Calculated properties

Compound	Space group	System	Theory	Remark	Volume [Å³/atom]	measured
PtPd2NiSi4	P4mm	-	PBEsol	-	13.5	-
orthorhombic CdBiS$_2$Cl	#62	-2% equibiaxial strain in (100)	PBE	-	24.4	unstrained CdBiS2Cl (Pnma): volume = 23.76 Å³/atom (293 K, diffraction)
monoclinic TiVGeSi$_3$	#5	ε_[001] = +0.8%, uniaxial	PET-MAD-S 1.6 (machine-learned potential)	-	13.7	-
cubic AuAgCd$_2$	#225	-	MACE-MPA-0 (machine-learned potential)	-	19.3	volume = 18.35 Å³/atom (diffraction)
W	Fm-3m	-	EAM (force field)	-	17.5	W (Im-3m): volume = 15.85 Å³/atom (298 K, diffraction)
Ni4GeSi	Pmn21	-1% uniaxial strain along [010]	PBEsol	-	11.0	-
FeNbS4	P2/m	at 3 GPa	rev-vdW-DF2	-	16.4	-
tetragonal Sr$_2$CrGe$_2$O$_8$	#100	-	PBE+U	-	15.3	-
rhombohedral YInAl$_2$O$_6$	#155	-	PBE	-	10.4	-
rhombohedral AuAlO$_2$	#160	at a pressure of 4.5 GPa	PBE+D3(BJ)	-	10.8	-
tetragonal Nb$_3$CrCN$_2$	#107	at a pressure of 6 GPa	AM05	-	11.2	-
orthorhombic HFeS$_2$	#58	-	WC	-	11.6	-
tetragonal CdMnTe$_2$	#123	-	PBEsol	not the ground state	25.3	-
orthorhombic Ba$_3$ZrTi$_2$O$_9$	#25	ε_[001] = +2%, uniaxial	rigid-ion Morse (force field)	doubtful	13.7	-
MnFe	Pm-3m	-	revTPSS	-	10.7	-
AuCu3-type LuGa$_3$	-	-	rev-vdW-DF2	-	18.3	volume = 18.11 Å³/atom (diffraction)
orthorhombic Li$_2$SiO$_3$ (lithium metasilicate)	#36	-	SevenNet-l3i5 (machine-learned potential)	-	10.2	volume = 9.83 Å³/atom (298 K, diffraction)
orthorhombic KTiHf$_2$O$_6$	#38	-	PBEsol	-	13.5	-
monoclinic PdNb$_2$S$_3$Se$_3$	#8	-	PBE+D3(BJ)	-	19.8	-
rhombohedral perovskite lanthanum cobaltite	-	-	PBE	-	11.4	LaCoO3 (Pm-3m): volume = 11.15 Å³/atom (diffraction)
orthorhombic CoNiGeSi	#31	ε_[010] = +2.4%, uniaxial	PBE	-	12.8	-
tetragonal TaW$_2$	#139	-	r²SCAN	-	16.5	-
tetragonal AgScO$_2$	#141	-	vdW-DF	-	13.3	-
monoclinic Sm$_3$Co$_2$In$_9$	#12	-	PBE	-	23.3	-